Calculated properties

crystal  symmetry  case  experiment  method  remark  result
AlTi₂C MAX phase  No. 194  -  -  LDA  -  lowest optical phonon at the zone centre (negative if imaginary) 101.3 cm⁻¹
rhombohedral NbVCSi  No. 160  -  -  PET-OMAD-S (machine-learned potential)  -  lowest optical phonon at the zone centre (negative if imaginary) 143.3 cm⁻¹
orthorhombic AgLiKI₃  No. 25  -  -  PBEsol  -  energy of formation -1.1 eV per atom
orthorhombic Ga₃PAs₂  No. 44  -  -  PET-MAD-S 1.6 (machine-learned potential)  -  elastic Debye temperature 347.9 K
CoRu3Si8  Cmmm  -  -  PBE  -  energy of formation -0.3 eV per atom
rhombohedral NbKO₃  No. 160  +2% biaxial strain parallel to (0001)  -  PBEsol  -  hole mass (harmonic mean over directions) 1.574 m_e; energy relative to the unstrained cell 9.277 meV/atom; mean in-plane stress, positive in tension 5.561 GPa
ceria (CeO₂)  -  -1% biaxial strain parallel to (111)  unstrained CeO2 (cubic fluorite, Fm-3m): smallest direct gap 3.27 eV (powder, UV-vis absorption)  PBEsol  -  calculated smallest direct gap 2.077 eV
TiVO4  I-4m2  -2% biaxial strain in the (110) plane  -  MACE-MPA-0 (machine-learned potential)  -  volume 11 Å³ per atom
palladosilicide (Pd₂Si)  -  P = 7.5 GPa  -  r²SCAN  without LO-TO splitting  top optical phonon 385 cm⁻¹
monoclinic Ga₂InScO₆  No. 8  +3% (001) biaxial strain, out-of-plane dimension fixed  -  PBEsol  -  mean distance to the nearest neighbour 1.950 Å; shortest distance from O to its first shell of neighbours 1.885 Å; longest distance from O to its first shell of neighbours 2.261 Å
ZnO  -  strained +1.8% in shear between [0001] and [112̄0]  -  PBE  -  mean distance to the nearest neighbour 2.002 Å; shortest distance from O to its first shell of neighbours 2.002 Å; longest distance from O to its first shell of neighbours 2.011 Å
monoclinic ordered PtGe₀.₂₅Si₀.₇₅  No. 8  strained +6.75% in shear between [100] and [001]  -  PBEsol  -  mean distance to the nearest neighbour 2.418 Å; shortest distance from Ge to its first shell of neighbours 2.407 Å; longest distance from Ge to its first shell of neighbours 2.925 Å
3C-SiC  -  -  Poisson's ratio 0.14 (3C (β)), Vickers hardness 2550 kgf/mm² (β, ceramic, 2 kgf load, hot pressed), longitudinal speed of sound 11.2 km/s (cubic), Debye temperature 1200 K (3C, quoted as acoustic-phonon Debye temperature, approximate); SiC (phase not stated): transverse speed of sound 7220 m/s (ceramic, sintered, high density plate, ultrasound)  GFN1-xTB (tight binding)  -  Poisson's ratio (Hill average) 0.226; Vickers hardness (empirical estimate) 20.74 GPa; longitudinal speed of sound in a polycrystal 11.46 km/s; transverse speed of sound in a polycrystal 6.819 km/s; elastic Debye temperature 1002 K
pyrochlore Y₂Ge₂O₇  -  -  -  MACE-MPA-0 (machine-learned potential)  -  energy of formation -2.8 eV per atom
monoclinic Al₂GaN₃  No. 8  -1.5% biaxial strain parallel to (010)  -  PET-OMAD-S (machine-learned potential)  -  energy relative to the unstrained cell 5.803 meV/atom; mean in-plane stress, positive in tension -5.706 GPa
tetragonal ordered Ca₀.₅Sr₀.₅TiO₃  No. 123  P = 3 GPa  -  r²SCAN  -  mean electron mass 0.59 electron masses
HfSi5C6  P3m1  -  -  r²SCAN  -  mean electron mass 1.30 electron masses
orthorhombic ordered Ga₀.₅In₀.₅N  No. 31  50% unlike-species pairs, Pm ordering  -  LDA  -  density 6.806 g/cm³; mean distance to the nearest neighbour 1.974 Å
tetragonal CuSr₂O₄  No. 139  -1.5% [001] uniaxial strain  -  vdW-DF  -  energy relative to the unstrained cell 1.547 meV/atom; uniaxial stress, positive in tension -2.411 GPa
KNbS3  R3m  -  -  LDA  -  lowest optical phonon at the zone centre (negative if imaginary) 89.42 cm⁻¹
rhombohedral Sc₂O₃  No. 167  uniaxially strained by -3% along [11̄00], zero transverse strain  -  PBEsol  -  mean distance to the nearest neighbour 2.027 Å; shortest distance from Sc to its first shell of neighbours 2.027 Å; longest distance from Sc to its first shell of neighbours 2.173 Å
orthorhombic Al₂Sn  No. 71  -0.8% biaxial strain parallel to (010)  -  PET-OMAD-S (machine-learned potential)  -  energy relative to the unstrained cell 0.703 meV/atom; mean in-plane stress, positive in tension -0.691 GPa
ferroelectric TaLiO₃  No. 161  +1% (0001) biaxial strain, out-of-plane dimension fixed  -  PBE  -  mean distance to the nearest neighbour 1.966 Å; shortest distance from Li to its first shell of neighbours 2.105 Å; longest distance from Li to its first shell of neighbours 2.324 Å
H3Cu2O3Br  R-3m  -  -  r²SCAN  doubtful  mean distance from the Br site to its 3 nearest neighbours 2.159 Å
defect chalcopyrite Ga₂CdSe₄  No. 82  -  smallest direct gap 2.43 eV (optical absorption)  PBEsol  -  calculated smallest direct gap 1.344 eV
cubic AlLi₂Ti  No. 225  -  -  PBEsol  -  energy of formation 0.1 eV per atom
orthorhombic Zn₂MgO₃  No. 36  +3% biaxial strain parallel to (001)  -  PET-MAD-S 1.6 (machine-learned potential)  -  energy relative to the unstrained cell 12.41 meV/atom; mean in-plane stress, positive in tension 5.214 GPa
rhombohedral NiO  No. 166  +3% biaxial strain parallel to (0001)  unstrained NiO (NaCl type, rhombohedrally distorted, R-3m): a = 4.18 Å; unstrained NiO (trigonal, R-3m): density 6.853 g/cm³ (300 K, X-ray density)  PBE  -  lattice constant a 3.062 Å; lattice constant c 6.959 Å; density 6.587 g/cm³; mean distance to the nearest neighbour 2.114 Å; shortest distance from O to its first shell of neighbours 2.114 Å; longest distance from O to its first shell of neighbours 2.114 Å
ScNbN2O  Cmmm  -1% uniaxial strain along [010]  -  PBE  -  static permittivity 37
orthorhombic Al₈Pt₃Ti  No. 21  -  -  MACE-MPA-0 (machine-learned potential)  -  volume 17 Å³ per atom
monoclinic Zn₂CdO₃  No. 8  -  -  PBE+D3  -  volume 14 Å³ per atom
tetragonal Al₂TaTi  No. 123  -  -  PET-OMat-S (machine-learned potential)  without LO-TO splitting  top optical phonon 305 cm⁻¹